Formula  Symmetry  Case  Functional  Remark  Result  experiment
2H-tungsten ditelluride  -  Ni_W defect, on 1 of 8 sublattice sites  r2SCAN+rVV10  -  unit cell dimension a 3.526 Å; unit-cell parameter c 14.37 Å; avg. dopant–NN distance (6 neighbors) 2.668 Å; volumetric strain based on volume per atom 0.775 %  -
CHf6N  P312  -  PBEsol  -  heat of formation -0.76 eV per atom  -
Au3Hf2  P4/nmm  (001)-oriented surface, 14.9 Å thick  LDA  -  D(E) averaged from about 0.2 eV below to about 0.2 eV above EF 1.118 states/eV per atom  -
Bi2Te3-type In2Te3  R-3m  Cd substituting for In, 1 in 14  r2SCAN+D3(BJ)  -  D(E) averaged from about 0.4 eV below to about 0.4 eV above EF 0.325 states/eV per atom  -
GdInPd6Y  P3m1  -  HSE06  -  heat of formation -0.89 eV per atom  -
Ag3Ba2S2Se2  I4/mmm  (100)-oriented surface, 4.8 Å thick  HSE06  doubtful: it includes the strain energy of another functional's geometry  γ_surf 0.43 J m⁻²  -
Au6Ag5In  -  (001) film, about 12 Å thick ({110} on the underlying tetragonal axes), with Cu for the outermost Au  r2SCAN  doubtful  D(E) averaged from about 0.2 eV below to about 0.2 eV above EF 0.297 states/eV per atom  -
GeSi2  P6_3/mmc  -  HSE06  -  calculated width of the largest electronic gap close to EF 0.770 eV; calculated energy of the lowest unoccupied state relative to the highest occupied state 0.770 eV  -
BaGe2Mn2  I4/mmm  (100)-oriented surface, 6.0 Å thick  PBEsol+DMFT  -  maximum dynamically screened moment of a d shell in the paramagnetic state 2.863 μB; max. d-shell μ_inst 3.173 μB  -
S4TeZr  P2/m  2D sheet, 2-layer slab  r2SCAN+D3(BJ)  -  electron affinity χ 4.81 eV  -
ε-dititanium nitride  P4_2/mnm  -  r2SCAN  -  D(E) averaged from about 0.4 eV below to about 0.4 eV above EF 0.468 states/eV per atom  -
AlBN2  P3m1  V_B[0] defect, supercell of 36 atoms  PBE0  doubtful: the moment doesn't fit the electron count, so bands are partly filled on this k-mesh  calculated width of the largest electronic gap close to EF 3.963 eV; calculated energy of the lowest unoccupied state relative to the highest occupied state 0.000 eV; total spin moment per cell 1.5 μB; maximum spin magnetic moment on a single atom 0.326 μB  -
Nb7Ti  I4/mmm  -  PBEsol  -  elastic tensor component C33 241.7 GPa; elastic tensor component C44 14.59 GPa; VRH Poisson's ratio 0.427; aggregate compressional wave velocity VP 4.987 km s⁻¹; transverse sound velocity vt of the polycrystalline aggregate 1.785 km s⁻¹; Debye temperature derived from elastic moduli 233.1 K  -
galena (PbS)  Fm-3m  (110) surface, 8.3 Å film  LDA  -  ionization energy 4.84 eV  PbS (Fm-3m): ionisation energy 5 eV (photoemission threshold)
TiSe2  R-3m  sheet, 2 layers  HSE06+D3(BJ)  -  calculated band gap 0.00 eV  TiSe2 (single layer, (1x1) normal phase, P-3m1): band gap 0.1 eV (monolayer, film, 300 K, ARPES)
Al4NiPtRu2  P4mm  Mn_Ru defect (14-fold site), on 1 of 8 sublattice sites  r2SCAN  -  spin polarization P close to the Fermi level -2.39 %; maximum spin magnetic moment on a single atom 3.490 μB  -
Ge8SnSi  Cm  -  r2SCAN  -  mean nearest-neighbour (NN) distance of silicon for a coordination number of 4 2.466 Å; mean nearest-neighbour (NN) distance of tin for a coordination number of 4 2.599 Å  -
O4SbV  P2_1/c  -  PBEsol  not the ground state  heat of formation -1.84 eV per atom  -
Ca3MgS4  Cmmm  -  PBEsol  -  G_Hill 42.39 GPa; Young's modulus (Voigt–Reuss–Hill average) 104.5 GPa; VRH Poisson's ratio 0.232; aggregate compressional wave velocity VP 6.740 km s⁻¹; transverse sound velocity vt of the polycrystalline aggregate 3.981 km s⁻¹; Debye temperature derived from elastic moduli 474.7 K  -
TlCrC2O6  R-3  neutral Cr interstitial, 30-atom cell, from the pure elements  AM05  doubtful: it includes the strain energy of another functional's geometry  E_f 3.51 eV  -
Cu3InO2  Pccm  V_O[0] defect, supercell of 24 atoms  PBEsol  -  D(E) averaged from about 0.4 eV below to about 0.4 eV above EF 0.194 states/eV per atom  -
Sc3RuAl3Sn2  P-62m  (10-10) surface, 12.0 Å film  r2SCAN+rVV10  -  work function Φ 3.63 eV  -
Hf2SnSe4Te2  P3m1  -  HSE06+D3(BJ)  -  D(E) averaged from about 0.4 eV below to about 0.4 eV above EF 0.112 states/eV per atom  -
Ba5CaMg4  P4/mmm  Al_Mg defect (site 2 of 2), on 1 of 16 sublattice sites  r2SCAN  -  unit cell dimension a 4.333 Å; unit-cell parameter c 23.46 Å; avg. dopant–NN distance (8 neighbors) 3.632 Å; volumetric strain based on volume per atom -0.929 %  -